compound	symmetry	system	method	remark	result	observed
InGaAl2Se6	R3	under uniaxial strain of -1% in the [11-20] direction	WC	-	strain energy per atom 0.621 meV per atom; uniaxial stress (+ tensile, − compressive) -0.897 GPa	-
27R-silicon carbide	-	under uniaxial strain of +3% in the [0001] direction	PBEsol	-	atomic volume 10.6 Å3/atom	unstrained SiC (27-layer polytype, R3m): volume = 10.34 Å³/atom (diffraction)
KSrLaWO6	F-43m	-	revPBE	doubtful	harmonic average of the effective mass of holes over crystal directions 2.165 m_e	-
IrCoNiSi6	I4mm	-	PET-OMat-S (machine-learned potential)	-	formation enthalpy -0.44 eV atom⁻¹	-
In4S3Se3	P2/m	-	HSE06@PBE	-	calculated bandgap energy 0.86 eV	-
Fe5PtNi4	P4/mmm	shear strain of +1.8% between the [100] and [001] directions	PBEsol	-	mean density of states in a window of roughly ±0.2 eV centred on EF 0.653 states/eV per atom; near-EF spin polarization -44.32 %; max. atomic spin moment ms 2.636 Bohr magnetons; strain energy per atom 1.614 meV per atom; shear stress 2.525 GPa	-
CoNi3Cu8	Pm-3m	-	PBEsol	-	atomic volume 13.2 Å3/atom	-
Pt6GeSi2	P-62m	under uniaxial strain of -1% in the [11-20] direction	PBEsol	-	lattice constant a 6.626 Å; c 3.509 Å; calculated density 16.29 g/cc; mean nearest-neighbour (NN) spacing 2.434 Å; shortest Pt–X distance (X in the first shell) 2.360 Å; distance from platinum to the furthest atom in its first coordination sphere 2.881 Å	-
Hf2Ti2NbN5	I4mm	-	PET-OMat-S (machine-learned potential)	without LO-TO splitting	ω_max(Γ) 616 cm-1	-
GeSiN2	R3m	(0001) biaxial strain, ε = -2%	LDA	-	strain energy per atom 15.18 meV per atom; average in-plane stress (tensile positive) -9.838 GPa	-
Ce2SbO2	I4/mmm	-	PBEsol	-	magnetic moment per atom 0.20 μ_B/atom	-
kesterite-type CNTSe	-	(110) biaxial strain, ε = +1%	PET-OMat-S (machine-learned potential)	-	strain energy per atom 1.196 meV per atom; average in-plane stress (tensile positive) 0.860 GPa	-
copper(II) oxide	P42/mmc	-	MACE-MPA-0 (machine-learned potential)	-	atomic volume 11.2 Å3/atom	CuO (C2/c): volume = 10.13 Å³/atom (diffraction)
BeCo3O4	I-42m	-	PET-OMat-S (machine-learned potential)	not the ground state; without LO-TO splitting	ω_max(Γ) 646 cm-1	-
Ca2P	R-3m	(0001) biaxial strain, ε = -1%	LDA	-	atomic volume 32.0 Å3/atom	-
CaMgHf2P4	P4/mmm	-	WC	-	mean density of states in a window of roughly ±0.2 eV centred on EF 0.243 states/eV per atom	-
PbTl2C2	P-3m1	-	LDA	-	mean density of states in a window of roughly ±0.2 eV centred on EF 0.696 states/eV per atom	-
Bi2Sb2Se3Te3	R3m	+2% biaxial strain in the (0001) plane	PBE+D3(BJ)	-	strain energy per atom 5.430 meV per atom; average in-plane stress (tensile positive) 1.442 GPa	-
InGaP2	P-4m2	lattice fixed to that of InGaAs2	SevenNet-0 (machine-learned potential)	-	elastic constant C44 28.99 GPa; VRH Poisson's ratio 0.145; longitudinal wave velocity of the polycrystalline aggregate 4.258 km/s; transverse wave speed cT in a polycrystalline solid 2.744 km/s; Debye temperature (elastic) 300.3 K	-
MgAl2S4	-	sheet	PBEsol	-	ionization potential 5.34 eV	-
Ni4SiGe3	Pm	under uniaxial strain of -1% in the [010] direction	PBE	-	mean density of states in a window of roughly ±0.2 eV centred on EF 0.333 states/eV per atom; uniaxial stress (+ tensile, − compressive) -0.677 GPa	-
HfSO5	Pnma	-	PBE	-	calculated density 4.239 g/cc; mean nearest-neighbour (NN) spacing 1.609 Å; lattice constant a 11.69 Å; lattice constant b 5.578 Å; c 6.983 Å; mean bond length between the Hf site and its 6 nearest neighbours 2.100 Å	-
MnFeNi2P2	Pmn21	(001) biaxial strain, ε = -1%	PBEsol	-	lattice constant a 3.433 Å; lattice constant b 5.481 Å; c 6.718 Å; calculated density 7.622 g/cc; mean nearest-neighbour (NN) spacing 2.202 Å; shortest Mn–X distance (X in the first shell) 2.276 Å	-
TiFeO3	R3c	-	PBE	doubtful	mean density of states in a window of roughly ±0.2 eV centred on EF 0.430 states/eV per atom; near-EF spin polarization -100 %	-